Simulation summary

At the DFT (r2SCAN) level, orthorhombic TiVNb₂N₂ (space group Imm2) shows a D(E) averaged from about 0.2 eV below to about 0.2 eV above EF of 0.681 states/eV per atom, an unscreened plasma energy averaged over polarisation directions of 3.355 eV and a direction-averaged ρλ of 13.72 10⁻¹⁶ Ω m². Experiment gives TiSe2 (P-3m1) a volume of 21.80 Å³/atom (diffraction). According to PET-OMAD-S (machine-learned potential), cubic TiSe₂ (space group Fd3̄m) has an atomic volume of 20.9 Å^3/atom. At the DFT (PBEsol) level, triclinic LaY₃Ag₄Te₈ (space group P1) shows an electron effective mass of 0.55 m_0. According to DFT (r2SCAN), rhombohedral ordered Sc₀.₄In₀.₄Al₀.₂N (space group R3m) has a D_calc of 6.140 g/cm^3, an average nearest-neighbour interatomic distance of 2.216 angstrom, a lattice constant a of 3.180 angstrom, a lattice parameter c of 38.59 angstrom and an average distance from the In site to its 6 nearest neighbors of 2.303 angstrom. According to DFT (PBEsol), Hf4Al2CF (space group P-3m1) has an atomic volume of 16.3 Å^3/atom. According to DFT (PBEsol), AgPbInS3 (space group Cm) (remark: without LO-TO splitting) has an ω_max(Γ) of 303 1/cm. According to vdW-DF2, trigonal Sc₃InAl₂N₆ (space group P3̄m1) has an atomic volume of 11.2 Å^3/atom. At the DFT (r2SCAN) level, rhombohedral ordered Ga₀.₈Al₀.₂As₀.₂P₀.₈ (space group R3m) shows a lowest zone-centre optic mode frequency (negative when imaginary) of 53.71 1/cm, a mean phonon thermal conductivity κph at a temperature of 300 K of 37.43 W m⁻¹ K⁻¹, a 300 K lattice thermal conductivity (LTC) transverse to the c axis of 43.82 W m⁻¹ K⁻¹ and a Tr(κL)/3 at 300 K with zero isotopic mass variance of 38.51 W m⁻¹ K⁻¹. According to DFT (PBEsol), spinel MgV₂O₄ (ε_biax = +3% in the (001) plane, all other strains zero) (remark: not the ground state) has a lowest zone-centre optic mode frequency (negative when imaginary) of -69.30 1/cm. At the PET-OMat-S (machine-learned potential) level, rhombohedral B₅P₃AsSb (space group R3m) (remark: without LO-TO splitting) shows an ω_max(Γ) of 779 1/cm. According to hybrid DFT (HSE06), orthorhombic ScRuNiZn (space group Pmmm) has a calculated energy band gap of 0.00 eV. According to DFT (r2SCAN), Ga4AsP3 (space group P-43m) has a formation energy from the elements of -0.50 eV/atom. At the DFT-LDA level, orthorhombic GaAlBAs₃ (space group Imm2) shows an atomic volume of 19.0 Å^3/atom. At the DFT (PBEsol) level, orthorhombic Li₂MgBr₃Cl (space group Amm2) shows a compression modulus of 23 GPa. According to hybrid DFT (HSE06), hexagonal WSi2 (space group P6422) has a calculated minimum direct energy gap of 1.151 eV. According to DFT (r2SCAN), orthorhombic Ti₆C (space group Cmmm) (fixed Ti₆O cell) has an electron-phonon coupling strength λ of 0.395 and an electronic mean free path ℓ at 300 K of 3.016 nm. According to PET-OMat-S (machine-learned potential), MgZrRhIn (space group F-43m) has a G_Hill of 31.62 GPa, an aggregate Young's modulus Y (VRH) of 86.20 GPa, a C11 of 128.2 GPa, a C12 of 93.38 GPa, a C44 of 47.14 GPa and a VRH Poisson's ratio of 0.363. At the LMBJ level, LiNbO2 (space group R3m) shows a calculated energy band gap of 2.00 eV. According to r2SCAN+D3(BJ)-ATM, rhombohedral In₅NP₂As₂ (space group R3m) (under an applied pressure of 3 GPa) has an atomic volume of 23.5 Å^3/atom. According to optB88-vdW, rhombohedral SrClBr (space group R3̄m) has an atomic volume of 31.1 Å^3/atom. According to DFT (r2SCAN), trigonal LiZnSBr (space group P3m1) has a formation energy from the elements of -1.35 eV/atom. According to DFT (PBEsol), trigonal PbGeTeO₆ (space group P312) has a C13 of 62.18 GPa, a C33 of 122.6 GPa, a C44 of 42.50 GPa, a VRH Poisson's ratio of 0.301, a longitudinal sound speed in the polycrystalline material of 5.125 km s⁻¹ and a transverse acoustic velocity vT in polycrystalline form of 2.733 km s⁻¹. According to PET-OMat-S (machine-learned potential), rhombohedral CaCuAl₄Ge₂ (space group R3̄m) has a C44 of 38.37 GPa, a VRH Poisson's ratio of 0.247, a longitudinal sound speed in the polycrystalline material of 5.570 km s⁻¹, a transverse acoustic velocity vT in polycrystalline form of 3.229 km s⁻¹ and a Debye temperature (elastic) of 395.6 K. Experimentally, PdO (P42/mmc) has a volume of 12.23 Å³/atom (diffraction). At the DFT-LDA level, palladinite (PdO) shows an atomic volume of 11.9 Å^3/atom. Experimentally, unstrained SnSe2 (CdI2 type, P-3m1) has a smallest direct gap of 1.97 eV (single crystal, 77 K, allowed direct transitions, optical absorption edge). According to evGW0@r2SCAN, 1T-SnSe₂ (space group P3̄m1) ((0001)-plane biaxial strain: +3%) has a calculated minimum direct energy gap of 1.159 eV. According to DFT (PBEsol), monoclinic Na₂CdGeSe₃S (space group Cm) has a relative permittivity εr (electronic contribution, averaged over directions) of 6.697 and an orientationally averaged refractive index in the long-wavelength limit of 2.588. At the HISS level, triclinic In₂SnSe₅ (space group P1) shows a calculated minimum direct energy gap of 2.244 eV and a hole effective mass mh* harmonically averaged over directions of 0.560 m_0. According to WC, tetragonal Ta₂VC₃ (space group P4/nmm) (fixed Ta₂NbC₃ cell) has a D(E) averaged from about 0.4 eV below to about 0.4 eV above EF of 0.469 states/eV per atom. According to rev-vdW-DF2, trigonal CuAu₂NiIn (space group P3m1) has a calculated energy band gap of 0.00 eV. At the DFT (r2SCAN) level, tetragonal TiNbCu₂Si₄ (space group P4mm) shows a calculated energy band gap of 0.00 eV. According to hybrid DFT (HSE06), rhombohedral Y₂SbSe (space group R3̄m) has a calculated energy band gap of 0.00 eV. According to PBEsol+U, cubic MnTiF₆ (space group Fm3̄m) (ε_[111] = +1%, uniaxial) has an atomic volume of 15.5 Å^3/atom.